Calculated properties

SevenNet-0+D3(BJ) (machine-learned potential) run on In4LiF5 in I4/m finished: volume = 16.4 Å³/atom
PET-OMAD-S (machine-learned potential) run on scheelite-type VYO4 finished: volume = 11.6 Å³/atom [measured: VYO4 (I41/amd): volume = 13.28 Å³/atom (diffraction)]
TPSS run on AlRuSc2 in Fm-3m finished: volume = 17.6 Å³/atom
HSE06 run on Ag2CuCoBa4N2 in I4/mmm finished: volume = 24.6 Å³/atom
r2SCAN run on Ru3Mo5 in Cmmm finished: volume = 15.0 Å³/atom
SevenNet-0 (machine-learned potential) run on ScGaCO in R-3m finished: volume = 12.1 Å³/atom
PET-MAD-S 1.6 (machine-learned potential) run on Mg4SiGeO8 in F-43m finished: volume = 9.7 Å³/atom
HSE06 run on V2ZrN in P4/nmm finished: volume = 12.8 Å³/atom
PBEsol run on W2Cu in Fmmm finished: volume = 14.4 Å³/atom
PBEsol run on SnTaGe2 in Pmc21 finished: volume = 21.6 Å³/atom
PBEsol run on MgCa2Sr2Ba in I-4m2 finished: volume = 43.8 Å³/atom
PBEsol run on LaSc2NSe2 in P-3m1 finished: volume = 18.4 Å³/atom
AM05 run on AuIn2 in Fm-3m finished: volume = 23.7 Å³/atom [measured: volume = 22.91 Å³/atom (diffraction)]
r2SCAN run on Mg4CdZnO6 in P2/m finished: volume = 10.0 Å³/atom
MACE-MPA-0 (machine-learned potential) run on Sc2SiO5 in Cmc21 finished: volume = 11.8 Å³/atom
mBEEF run on NbTaBi2O8 in P2 finished: volume = 13.5 Å³/atom
PET-OMat-S+D3(BJ) (machine-learned potential) run on ZnCd4Se5 in I-4m2 finished: volume = 27.4 Å³/atom
r2SCAN run on PbSnTl2Br6 in R3 finished: volume = 38.1 Å³/atom
HSE06+D3 run on AuPS2 in Cm finished: volume = 22.0 Å³/atom
HSE06 run on Au2IrCoSr8 in I4/mmm (remark: doubtful) finished: volume = 37.1 Å³/atom
MACE-MPA-0 (machine-learned potential) run on Pt2Co3 in R-3m finished: volume = 13.3 Å³/atom
HSE12 run on Y2O in Fddd finished: volume = 20.1 Å³/atom
LDA run on full-Heusler AuBa2Sb finished: volume = 32.4 Å³/atom
r2SCAN run on In3Pd2 in P-3m1, -1.2% uniaxial strain along [0001] finished: volume = 19.9 Å³/atom
BLYP run on YBaF5 in P4/mmm, -1.5% biaxial strain in the (001) plane finished: volume = 14.9 Å³/atom
rVV10 run on TiZr2S3H3Br3 in Cm finished: volume = 17.7 Å³/atom
vdW-DF-cx run on NiRhHf2 in P4/mmm finished: volume = 16.3 Å³/atom
PBEsol run on VZr2C2N in I4/mmm finished: volume = 11.4 Å³/atom
HSE06+D3 run on GaInSe2 in P3m1, at 1 GPa finished: volume = 26.3 Å³/atom
HSE06 run on NbYO4 in P2/c, +2.4% uniaxial strain along [100] finished: volume = 12.3 Å³/atom [measured: unstrained NbYO4 (C2/c): volume = 12.36 Å³/atom (diffraction)]
optB88-vdW run on Sn2InPtBa in Imm2 finished: volume = 27.6 Å³/atom
r2SCAN run on ZnCo2Y in R3m (remark: doubtful) finished: volume = 17.2 Å³/atom